A15 molybdenum by PBEsol => cell volume per atom 15.6 A^3/atom [measured: Mo (Im-3m): volume = 15.57 Å³/atom (diffraction)]
B3N2P (space group C222), at 3 GPa by r2SCAN (remark: without LO-TO splitting) => maximum zone-center phonon frequency (no LO-TO splitting) 1130 cm⁻¹
tetragonal Mg-Ti-Ga compound MgTiGa6 (space group P4/mmm, tetragonal) by AM05 (remark: doubtful: it includes the strain energy of another functional's geometry) => E_f -0.23 eV/atom
rhombohedral cesium silver rhodium fluoride CsAg2RhF6 (space group R-3, rhombohedral) by PBEsol (remark: without LO-TO splitting) => maximum zone-center phonon frequency (no LO-TO splitting) 499 cm⁻¹